DFT results

1. BaCaZnNSb (P2_1/m): GGA-PBEsol calculated electronic band gap 0.25 eV
2. Cu2CdSiS3Se (Cm), (0 1 0) surface plane, 15.5 Å thick film: HISS CBM depth below vacuum 3.90 eV
3. SrCo3Ge2 (P6/mmm), Al_Ge defect, 1/12 substitution: r²SCAN a 5.474 Å, lattice parameter c 3.532 Å, average distance from the dopant site to its 6 nearest neighbors 2.413 Å, relative change in volume per atom 0.095 %
4. CuAl2Se3I (Cm), (0 1 0) surface plane, 5.8 Å thick film: r2SCAN+D3(BJ)-ATM IP 5.03 eV
5. Ta2VO6 (P4_2/mnm), In_V defect, 1/4 substitution: PBEsol+DMFT (remark: not the ground state) maximum PM-phase persistent d-shell moment 2.892 Bohr magnetons, instantaneous d-shell moment (maximum over sites) 2.994 Bohr magnetons
6. MgPt6Bi (P4/mmm): HSE06 electronic DOS in a window of about ±0.4 eV centered on the Fermi energy 0.415 states/eV per atom
7. MgPt4NiPd3 (Fmm2): GGA-PBEsol net spin moment 0.08 μ_B/atom
8. YbPdPt4 (Cmmm): LAK (remark: 4f levels left out) calculated electronic band gap 0.00 eV
9. Hf2ZrVS8 (P2/m): rVV10 electronic DOS in a window of about ±0.4 eV centered on the Fermi energy 0.305 states/eV per atom, DOS spin polarization near E_F 76.04 %, largest local spin magnetic moment μ_spin 1.093 Bohr magnetons
10. Ra2AsI (R-3m), (11-20) surface, 7.4 Å film: r²SCAN surface energy γ 0.55 J m⁻²
11. Zr2NbPd (P4/mmm), (1 1 0) surface plane, 7.1 Å thick film: r²SCAN surface energy γ 1.97 J m⁻²
12. Ag7Zn2Ga2 (Imm2), (010) surface, 5.9 Å film: HSE06 (remark: doubtful: it includes the strain energy of another functional's geometry) surface energy γ 0.74 J m⁻²
13. Zr2CoGe (Pmc21): r²SCAN formation energy per atom -0.60 eV per atom
14. Mg2ZrTi (P4mm), (1 1 0) surface plane, 4.2 Å thick film: HSE06 (remark: doubtful: it includes the strain energy of another functional's geometry) surface energy γ 1.26 J m⁻²
15. Zr8Cr3Pt (C222): PBEsol+DMFT calculated electronic band gap 0.00 eV
16. Hf8InGaAl2N4 (Imm2): GAM (remark: doubtful: it includes the strain energy of another functional's geometry) formation energy per atom -0.71 eV per atom
17. MgHfO3 (R-3): GGA-PBEsol (remark: doubtful) direction-averaged hole mass m_h (harmonic mean) 2.106 mₑ
18. CaHgSn, (10-10)-cut slab, ~8 Å thick, outermost Hg replaced by Au: GGA-PBEsol vacuum work function 4.44 eV
19. InGeTe (R-3m), Pb substituting for In, 1 in 8: PBEsol+D3(BJ) (remark: doubtful: it includes the strain energy of another functional's geometry) energy of substitution 0.96 eV
20. Zr5S2 (C2/c), (0 0 1) surface plane, 12.7 Å thick film: r²SCAN surface energy γ 1.68 J m⁻²
21. Pd9Au2Zn (P4/mmm), Cu_Pd defect (site 1 of 4), 1/18 substitution: PET-OMat-S (machine-learned potential) energy of substitution -0.16 eV
22. HfMnO4 (P2/c), (0 1 0) surface plane, 15.4 Å thick film: HSE06 (remark: not the ground state) largest local spin magnetic moment μ_spin 2.682 Bohr magnetons
23. Ta5Sb4 (I4/m): GGA-PBEsol volume 20.5 A^3/atom [lab value: volume 20.62 Å³/atom (293 K, diffraction)]
24. Fe4Al3Si (P4/mmm), (1 1 0) surface plane, 4.0 Å thick film: r²SCAN net spin moment 1.18 μ_B/atom
25. AgS2 (Pa-3), (0 0 1) surface plane, 15.3 Å thick film: BEEF-vdW vacuum work function 5.46 eV
26. Y2TiNbGe2 (P-4m2), neutral Nb-on-Y antisite, 24-atom cell: TM electronic DOS in a window of about ±0.4 eV centered on the Fermi energy 0.799 states/eV per atom
27. Mg2Cu3Ge (R-3m), neutral Ge vacancy, 24-atom cell: GGA-PBEsol electronic DOS in a window of about ±0.4 eV centered on the Fermi energy 0.328 states/eV per atom
28. GeSiCSn (Pmm2): GGA-PBEsol volume 18.2 A^3/atom
29. Cs2NbBr2I4 (C2/m), (110) surface, 20.4 Å film: TASK calculated electronic band gap 0.00 eV
30. SnSi2 (P2/m), N_Si defect (site 2 of 4), 1/16 substitution: GGA-PBEsol (remark: doubtful: the moment doesn't fit the electron count, so bands are partly filled on this k-mesh) net spin magnetization integrated over the cell 0.630 Bohr magnetons, largest local spin magnetic moment μ_spin 0.135 Bohr magnetons
31. Cd5Se3Te2 (I-4m2): HSE06 a 4.471 Å, lattice parameter c 31.45 Å, D_calc 5.569 g/cm^3, ⟨d_NN⟩ 2.708 Å, smallest interatomic separation 2.678 Å
32. Sc2SbTe (P4/mmm), (1 1 0) surface plane, 14.5 Å thick film: r²SCAN calculated electronic band gap 0.00 eV